Computed values

CsSb2Se4 (space group P-1, No. 2), +1% biaxial strain in the (001) plane by GGA-PBEsol → atomic volume 30 A^3/atom
GaAlPSb (space group R3m) by GGA-PBEsol → atomic volume 24 A^3/atom
ordered GaP0.2As0.8 (space group Cm, No. 8) by PET-OMat-S+D3(BJ) (machine-learned potential) → atomic volume 22 A^3/atom
Li2BiNbO6 (space group Amm2, No. 38), +3% uniaxial strain along [010] by GGA-PBEsol → atomic volume 15 A^3/atom
ScMn2SbO6 (space group Fm-3m, No. 225) by GGA-PBEsol (remark: not the ground state) → atomic volume 12 A^3/atom
ZnAl2O4 spinel (space group Fd-3m) by GGA-PBEsol → atomic volume 9 A^3/atom [measured: volume 9.46 Å³/atom (diffraction)]
GaVGe2 (space group P63mc) by r²SCAN → atomic volume 18 A^3/atom
MgHfBi2 (space group R-3m, No. 166) by GGA-PBE → atomic volume 28 A^3/atom
10H-zinc sulphide, started as P63mc (form 1) by GGA-PBEsol → atomic volume 19 A^3/atom [measured: volume 19.76 Å³/atom (10-layer polytype, diffraction)]
SnSi6C7 (space group R3m, No. 160), +1% biaxial strain in the (11-20) plane by GGA-PBE → atomic volume 11 A^3/atom
YSc3InN5 (space group I4mm) by GGA-PBEsol → atomic volume 12 A^3/atom
tungsten phosphide (WP) (space group P-6m2, No. 187) by LDA → atomic volume 14 A^3/atom [measured: WP (Pnma): volume 14.39 Å³/atom (diffraction)]
ThCr2B6 (space group Immm), -2% uniaxial strain along [001] by r²SCAN → atomic volume 9 A^3/atom [measured: unstrained ThCr2B6 (Immm): volume 9.67 Å³/atom (diffraction)]
Mo2SSe2Te (space group P3m1), at 2 GPa by PBE+D3(BJ) → atomic volume 19 A^3/atom
ordered Cd0.25Zn0.75 (space group Pmm2, No. 25), +0.8% uniaxial strain along [010] by MACE-MPA-0 (machine-learned potential) → atomic volume 17 A^3/atom
Na2CuNbO4 (space group P-6m2), at 3 GPa by MACE-MPA-0 (machine-learned potential) → atomic volume 13 A^3/atom